Computed values

We ran GFN1-xTB (tight binding) on CdPb3Te4 in R-3m, rhombohedral and found that its average volume per atom is 30 Å³ per atom.
We ran PBEsol on ordered Cd0.2Zn0.8Te in I-4m2, tetragonal and found that its average volume per atom is 29 Å³ per atom.
When Te3O4 in Pmmm (at 4 GPa) is calculated with MACE-MPA-0+D3(BJ) (machine-learned potential), the average volume per atom is 20 Å³ per atom.
When cubic perovskite YAlO3 in Pm-3m is calculated with LDA, the directional harmonic mean hole mass ⟨1/mh*⟩⁻¹ is 0.720 m0, the G_Hill is 162.0 GPa, the VRH Young's modulus is 392.9 GPa, the C11 is 428.3 GPa and the C12 is 127.8 GPa.
When Cu6MoNb in P-6m2, hexagonal (at 8 GPa) is calculated with r2SCAN, the a is 5.305 Å, the c is 4.090 Å, the theoretical density is 9.497 g/cc, the average nearest-neighbor distance is 2.538 Å, the shortest Nb–neighbor distance in the first coordination shell is 2.602 Å and the distance from Nb to its farthest first-shell neighbor is 2.653 Å.
When ordered In0.5Ga0.5Se in P4/mmm, tetragonal is calculated with LDA, the average volume per atom is 22 Å³ per atom.
When AlGaZnSe4 in I-4, tetragonal (at 0.5 GPa) is calculated with LDA, the calculated band gap Eg is 1.9 eV.
When NaH6SO6F in R3, rhombohedral is calculated with HSEsol, the calculated lowest direct bandgap is 6.791 eV.
When 1T-SnSSe (+1% biaxial strain in the (0001) plane, other dimensions held) is calculated with HSE06, the calculated lowest direct bandgap is 1.649 eV.
In the lab, Mo (Im-3m) shows a volume of 15.59 Å³/atom (diffraction). When Mo (molybdenum) in Im-3m, cubic is calculated with r2SCAN, the average volume per atom is 16 Å³ per atom.
When KLuS2 in R-3m is calculated with r2SCAN, the static dielectric constant ε0 is 11.
We ran rev-vdW-DF2 on ZrSi3C2Ge2 in P3m1, trigonal and found that its ΔEf is 0.0 eV/atom.